Formula & Space group & Case & Method & Remark & Result & expt. \\
\hline
HfZrMoN3 & I4mm & - & MACE-MPA-0 (machine-learned potential) & - & enthalpy of formation -1.29 eV atom⁻¹ & - \\
V2CSi & R-3m & - & PET-MAD-S 1.6 (machine-learned potential) & without LO-TO splitting & ω_max(Γ) 676 1/cm & - \\
GaAl2BAs4 & Cm & - & SevenNet-l3i5 (machine-learned potential) & - & θD^el 320.1 K & - \\
zincblende InAs & - & ε_biax = +2.4% in the (111) plane, all other strains zero & GFN1-xTB (tight binding) & without LO-TO splitting & ω_max(Γ) 212 1/cm & unstrained InAs (F-43m): highest zone-centre phonon = 216.3 cm⁻¹ (Raman line scan) \\
cotunnite (PbCl2) & - & (001)-plane biaxial strain: +1.5% & PBEsol & - & atomic volume 26.0 Å3/atom & unstrained PbCl2 (Pnma): volume = 25.91 Å³/atom (diffraction) \\
ordered In0.5Al0.5N & P3m1 & (0001)-plane biaxial strain: +0.5% & PBE & - & out-of-plane strain normal to (0001) -0.274 % & - \\
Ba2CrReO6 & Fm-3m & - & PBEsol & doubtful & atomic volume 12.4 Å3/atom & - \\
GeSiC & Imm2 & (001)-plane biaxial strain: +2% & PBEsol & - & d_max from C to its first coordination shell 2.058 Å; out-of-plane strain normal to (001) -1.613 % & - \\
rock-salt HfC & Fm-3m & - & SevenNet-l3i5 (machine-learned potential) & without LO-TO splitting & ω_max(Γ) 314 1/cm & - \\
RuIr2NbO8 & Cmm2 & (001)-plane biaxial strain: -0.5% & PBEsol & - & d_max from Ir to its first coordination shell 2.065 Å; out-of-plane strain normal to (001) 0.514 % & - \\
ordered Cd0.25Zn0.75Se & Pmm2 & ε_biax = +3.6% in the (100) plane, all other strains zero & PBE & - & hole effective mass (harmonic mean over directions) 0.170 m_e; mean in-plane stress (negative in compression) 3.877 GPa & - \\
BaAu4Bi2 & R-3m & -1% biaxial strain in the (0001) plane & PET-MAD-S 1.6 (machine-learned potential) & - & atomic volume 26.1 Å3/atom & - \\
D022 VNi3 & - & - & PBEsol & - & atomic volume 10.8 Å3/atom & volume = 11.31 Å³/atom (diffraction) \\
t-HfO2 & - & ε_biax = +4.5% in the (001) plane, all other strains zero & PBEsol & - & mean in-plane stress (negative in compression) 23.96 GPa & - \\
InBiCr2O6 & R3 & - & PET-OMat-S (machine-learned potential) & - & lowest Γ-point phonon frequency excluding acoustic modes (imaginary reported as negative) 113.6 1/cm & - \\
CuAu-ordered GaAs0.5P0.5 & - & - & revPBE & - & computed bandgap 1.17 eV & GaAs0.5P0.5 (alloy, F-43m): band gap = 2.0 eV (300 K) \\